Computed values

Compound  Symmetry  System  measured  Method  Cell volume per atom [Å^3/atom]
C6H11NSe5  P1  at 8 GPa  -  HSE06+D3  10
Fe2Te3 (ferric telluride)  R-3  -  -  DFT-PBEsol  20
ZrRh6Al  P4/mmm  (001) biaxial strain, ε = -1%  -  SevenNet-0 (machine-learned potential)  15
InGa4PAs4  R3m  pressure: 2 GPa  -  GFN1-xTB (tight binding)  23
Sr2Sb2O7 (strontium pyroantimonate)  Cmcm  -  -  DFT-PBEsol  14
SbAlBr6  C2/m  -  -  vdW-DF-C09  32
Ti2V3Fe  R-3m  -  -  DFT-HSE06  14
Ni3N  P6322  -  -  PET-OMat-S (machine-learned potential)  10
Ir4HgAl3  P4/mmm  -  -  DFT-r2SCAN  14
Sr2Au2PAs  P-6m2  [11-20] axis strained uniaxially by +2.4%  -  GAM  26
CaYAg2Ga4  Amm2  [100] axis strained uniaxially by -3%  -  DFT-r2SCAN  19
TaNi  Pm-3m  -  -  DFT-r2SCAN  14
La2PdAuAg4  P1  -  -  DFT-r2SCAN  22
S (elemental sulfur)  P2_1/c  pressure: 3 GPa  S (Fddd) at ambient pressure: volume 25.76 Å³/atom (298 K, diffraction)  rev-vdW-DF2  21
RaMgPH  P3m1  -  -  PET-MAD-S 1.6 (machine-learned potential)  24
C8H12  C2/c  pressure: 2 GPa  C8H12 (C2/c) at ambient pressure: volume 8.51 Å³/atom (103 K, diffraction)  r2SCAN+D3(BJ)  7